DFT results

VMoC in P3m1, trigonal by PET-OMat-S (machine-learned potential) → volume 11.8 Å³ per atom
AlBN₂ in R3m, rhombohedral, under biaxial strain of -1.5% in the (0001) plane by DFT-PBEsol → volume 8.0 Å³ per atom
TiAg in P-3m1 by DFT (LDA) → volume 16.1 Å³ per atom [experiment: TiAg (P4/mmm): volume = 17.17 Å³/atom (diffraction)]
AgCuRu in P3m1, trigonal by optB88-vdW → volume 14.5 Å³ per atom
anti-CdI2-type Ta₂C by PET-OMat-S (machine-learned potential) → volume 13.9 Å³ per atom [experiment: volume = 13.77 Å³/atom (293 K, diffraction)]
tetragonal SrWO₄ by DFT-PBE → volume 15.3 Å³ per atom
Ti₂HfCN₂ in I4/mmm, tetragonal by PET-OMat-S (machine-learned potential) → volume 10.7 Å³ per atom
bcc Rb by vdW-DF-cx → volume 72.4 Å³ per atom [experiment: volume = 87.10 Å³/atom (5 K, diffraction)]
rock salt TiC by DFT-PBE → volume 10.2 Å³ per atom [experiment: volume = 10.13 Å³/atom (diffraction)]
MgZnO₂ in P3m1, trigonal, under biaxial strain of +1% in the (0001) plane by DFT-PBEsol → volume 11.9 Å³ per atom
Sr₄S₃O in Pm3̄m, cubic by DFT-PBEsol → volume 24.7 Å³ per atom
OsO2 in P42/mnm, +2% biaxial strain in the (001) plane by DFT-PBEsol → volume 10.8 Å³ per atom [experiment: unstrained OsO2 (P42/mnm): volume = 10.75 Å³/atom (diffraction)]
wurtzite SiGe, under biaxial strain of -0.8% in the (0001) plane by GFN1-xTB (tight binding) → volume 22.9 Å³ per atom
rock-salt ZrN in Fm-3m, -1% biaxial strain in the (001) plane by DFT-PBEsol → volume 11.6 Å³ per atom [experiment: unstrained ZrN (Fm-3m): volume = 11.99 Å³/atom (diffraction)]
β-Sn in I41/amd, at 3 GPa by DFT (LDA) → volume 25.4 Å³ per atom [experiment: Sn (I41/amd) at ambient pressure: volume = 27.06 Å³/atom (298 K, diffraction)]
wurtzite AlP in P6₃mc, hexagonal by DFT-PBEsol → volume 20.5 Å³ per atom
BeZnS₂ in P3m1, trigonal, under biaxial strain of +3% in the (0001) plane by DFT-PBEsol → volume 17.4 Å³ per atom
w-BN in P63mc by RPBE → volume 6.0 Å³ per atom [experiment: BN (F-43m): volume = 5.91 Å³/atom (diffraction)]
AlBNP in P3m1 by DFT-PBE → volume 11.6 Å³ per atom
MoAl₃ in Pm3̄m, cubic by DFT-PBE → volume 15.3 Å³ per atom [experiment: MoAl3 (Cm): volume = 15.11 Å³/atom (diffraction)]
YNiSb in F4̄3m, cubic by DFT-PBEsol → volume 20.5 Å³ per atom [experiment: volume = 20.96 Å³/atom (diffraction)]
Nb in Im-3m by DFT-PBEsol → volume 17.4 Å³ per atom [experiment: volume = 17.98 Å³/atom (diffraction)]
B2 ScCu in Pm-3m by DFT (LDA) → volume 16.0 Å³ per atom [experiment: volume = 17.26 Å³/atom (diffraction)]
rock-salt CaTe in Fm-3m by DFT-r2SCAN → volume 32.6 Å³ per atom [experiment: volume = 31.93 Å³/atom (diffraction)]
InAlP2 in P3m1, -0.8% biaxial strain in the (0001) plane by MACE-MPA-0 (machine-learned potential) → volume 23.3 Å³ per atom
NbMo2 in I4/mmm by DFT-PBE → volume 16.5 Å³ per atom
LuTlSe2 in R-3m by AM05 → volume 27.5 Å³ per atom
AgPt in P4/mmm, tetragonal by DFT-PBEsol → volume 15.7 Å³ per atom
antifluorite Li2S in Fm-3m, -1.2% biaxial strain in the (111) plane by DFT-PBEsol → volume 14.8 Å³ per atom [experiment: unstrained Li2S (Fm-3m): volume = 15.62 Å³/atom (diffraction)]
AgAl in P6̄m2, hexagonal by optB88-vdW → volume 17.4 Å³ per atom [experiment: AgAl (R-3m): volume = 17.18 Å³/atom (diffraction)]
Na3As-type Li₃P by PET-OMAD-S (machine-learned potential) → volume 14.3 Å³ per atom [experiment: volume = 14.63 Å³/atom (167 K, diffraction)]
NaCl-type CaS, under biaxial strain of -1.5% in the (001) plane by DFT-PBE → volume 22.9 Å³ per atom [experiment: unstrained CaS (Fm-3m): volume = 23.03 Å³/atom (diffraction)]